Calculated properties

## α-NaAlO2 in R-3m
r2SCAN results
mean atomic volume: 9.4 Å³/atom

## InLi in Pm-3m, cubic
PBEsol results
mean atomic volume: 18.6 Å³/atom
lab value: InLi (Fd-3m): volume = 19.53 Å³/atom (diffraction)

## rock-salt PbTe in Fm-3m
LAK results
mean atomic volume: 37.5 Å³/atom
lab value: volume = 33.60 Å³/atom (diffraction)

## SnCu2O4 in Pbam, orthorhombic
PBEsol results
mean atomic volume: 11.0 Å³/atom

## Ga2Cu4Hf3 in P-62m, hexagonal
PET-OMAD-S (machine-learned potential) results
mean atomic volume: 15.3 Å³/atom

## Bi3Te2Se in P3m1, trigonal, -1.5% uniaxial strain along [1-100]
PBE+D3(BJ) results
mean atomic volume: 31.7 Å³/atom

## GaAlScN3 in P3m1, trigonal
PET-OMAD-S (machine-learned potential) results
mean atomic volume: 9.6 Å³/atom

## SnWSe4 in P-6m2, hexagonal
PBE+D3(BJ) results
mean atomic volume: 22.3 Å³/atom